First-principles data

| crystal | space group | system | expt. | theory | result |
|---|---|---|---|---|---|
| silver indium telluride (AgIn5Te8) | No. 111 | - | - | MPB, on r2SCAN+rVV10 with the gap of HSE06 | shortest wavelength with anomalous dispersion in a waveguide 1260 nm |
| As1 Cd1 Ga1 S1 | No. 160 | - | - | HSE06+D3 | total magnetic moment per atom 0.00 μ_B/atom |
| TlAlTe2 | I4/mcm | - | - | r2SCAN+rVV10 | ρ 6.52 g/cm^3; energy relative to competing phases -93 meV per atom; cohesive energy 3.33 eV per atom |
| hafnium zirconium silicide (HfZr2Si2) | No. 127 | (2 1 0)-oriented surface | - | r²SCAN | surface energy 2.28 J/m2 |
| As1 In4 P3 | No. 38 | temperature: 300 | - | Boltzmann equation in the hybrid HSE06 | HSE06-BTE ⟨κ_l⟩ at room temperature 41.22 W/(m·K); lowest principal lattice thermal conductivity (LTC) at room temperature from an HSE06 phonon BTE calculation 39.28 W/(m·K); κ_ph anisotropy ratio (max/min, 300 K, HSE06-BTE) 1.12; avg. phonon linewidth/frequency (300 K, BTE, HSE06) 0.58 %; HSE06 BTE fraction of phonon thermal conductivity arising from intermode tunneling at room temperature 0.19 % |
| Ac1 Ag1 O1 S1 | No. 129 | - | - | r²SCAN | ρ 7.91 g/cm^3; energy relative to competing phases -38 meV per atom; cohesive energy 5.27 eV per atom |
| delafossite CuFeO2 | - | - | saturation moment per atom 1.25 μB (delafossite, rhombohedral, powder, in a saturating field, 8 K, pulsed-field magnetization) | r2SCAN+U | total magnetic moment per atom 0.00 μ_B/atom |
| Al1 Br1 Ca2 O3 | No. 129 | - | - | AMSET (on r2SCAN's bands) | electron mobility in the photodiode 13.2 cm²/(V s); μ_h (photodiode) 10.1 cm²/(V s) |
| Ag1 Mn1 O8 P2 | No. 14 | - | - | r2SCAN+U | ρ 4.22 g/cm^3; energy relative to competing phases 14 meV per atom |
| MnAl3 intermetallic | No. 221 | (1 1 1)-oriented surface | - | r²SCAN | surface energy 0.97 J/m2 |
| K2 Mg1 Mo4 O16 Zr1 | No. 12 | - | - | HSE | calculated band-gap energy 4.63 eV |
| P2 Se6 Tl1 Y1 | No. 4 | - | - | Boltzmann equation in r2SCAN+rVV10 | fractional contribution of intermode tunnelling to κ_ph at room temperature from the phonon Boltzmann equation in r2SCAN 14.73 %; κ_L,max/κ_L,min at room temperature (r2SCAN, BTE) 1.79; worst-direction phonon thermal conductivity k_ph at room temperature (Boltzmann transport, r2SCAN) 0.48 W/(m·K); mean relative phonon linewidth at room temperature (BTE, r2SCAN) 2.24 %; average lattice thermal conductivity at room temperature from the Boltzmann transport equation with r2SCAN 0.72 W/(m·K) |
| silver zinc indium sulfide (Ag2ZnIn2S5) | No. 20 | - | - | r2SCAN+rVV10 | B_0 66 GPa |
| 2H-WTe2 | - | - | - | r2SCAN+D4 | total magnetic moment per atom 0.00 μ_B/atom |
| InGeS3 | P-31m | - | - | a fit to the RPA's screening (on r2SCAN's bands) | screening wave vector 1.26 Å⁻¹ |
| silver aluminum telluride (AgAlTe2) | No. 122 | - | - | B3LYP | formation enthalpy -0.61 eV per atom |
| BiInS3 | P21/m | - | - | AMSET without the carriers' screening of phonons (r2SCAN's bands fitted to HSE06's, with spin-orbit coupling) | relative contribution of polar optical phonons to hole scattering in the pure crystal at 600 K 95 %; best-to-worst-axis S²σ ratio at 600 K from AMSET, at the hole concentration that maximises the best-axis S²σ 2.5; peak thermoelectric power factor (PF) for holes along the most favorable axis calculated with AMSET at 600 K 15.0 μW/(cm K²); hole conductivity σ_p from AMSET (10¹⁹ holes/cm³, 600 K) 6 S/cm; AMSET-calculated mobility at 600 K for a hole concentration of 10¹⁹ cm⁻³ 4 cm²/(V s) |
| chalcopyrite MgGeAs2 | - | temperature: 300, mass of: Mg, mass: 107.9 | - | Boltzmann equation in r2SCAN, with Mg's mass set to 107.9 | κ_l,avg (300 K, BTE, r2SCAN, mass of one element modified) 10.46 W/(m·K); lattice thermal conductivity along the most conductive direction at room temperature (BTE, r2SCAN, atomic mass of one element changed) 10.64 W/(m·K); lowest directional κ_L at room temperature (r2SCAN, phonon BTE, mass of one element altered) 10.37 W/(m·K); lattice thermal conductivity anisotropy κ_max/κ_min at room temperature with one element's mass changed (BTE, r2SCAN) 1.03; isotopically pure average lattice thermal conductivity at room temperature (r2SCAN, BTE, one element's mass changed) 10.82 W/(m·K); average phonon linewidth-to-frequency ratio at room temperature from the r2SCAN Boltzmann transport equation with the mass of one element modified 0.81 % |
| Ca1 Ge1 Te2 | No. 166 | - | - | HSE | total magnetic moment per atom 0.00 μ_B/atom |
| ThCo2Sn2 intermetallic | No. 129 | - | - | r²SCAN | mean atomic volume 19.9 Å3/atom |
| tantalum platinum selenide (Ta2Pt3Se8) | No. 55 | - | - | r²SCAN | formation enthalpy -0.74 eV per atom |
| silver cadmium aluminum telluride (AgCdAlTe3) | No. 21 | - | - | an optimally tuned hybrid (PBE-based) | tuned percentage of short-range HF exchange 35.1 %; spread of the WF selected for tuning 3.03 Å² |
| CuSbS3 | P21/c | - | - | r2SCAN+rVV10 | total magnetic moment per atom 0.00 μ_B/atom |
| PaSc3Pd12 intermetallic | No. 123 | - | - | r²SCAN | formation enthalpy -0.89 eV per atom |
| LaMoO3 | Pnma | temperature: 300 | - | r2SCAN+U | relative weight of four-phonon processes in the scattering of heat-conducting phonons at room temperature (r2SCAN+U Boltzmann transport) 8.2 %; phonon mean free path at 50% cumulative lattice thermal conductivity at room temperature (BTE, r2SCAN+U) 38.9 nm; gain in phonon thermal conductivity at room temperature with a single isotope per element (r2SCAN with a Hubbard U) 0.9 % |
| PbVO3 | P4mm | - | - | HSE | calculated E_g (direct) 3.32 eV |
| Nb1 O8 Rb3 | No. 121 | - | - | r²SCAN | mean atomic volume 16.7 Å3/atom |
| strontium bismuth nitride (Sr9Bi3N2) | No. 164 | - | - | r2SCAN+rVV10 | G 25 GPa; modulus of elasticity in tension 62 GPa |
| aluminum tungsten oxide (Al2WO6) | No. 136 | - | - | HSE | calculated E_g (direct) 3.05 eV; calculated fundamental gap including spin–orbit effects 3.05 eV |
| niobium silicide (Nb3Si2) | No. 127 | - | - | r2SCAN+rVV10 | formation enthalpy -0.72 eV per atom |
| Au4Mo5O17 | P-1 | no spin | - | HSE | calculated band-gap energy 2.30 eV |
| Ge2 In2 O7 | No. 4 | no spin | - | r²SCAN | ρ 5.73 g/cm^3; cohesive energy 4.78 eV per atom |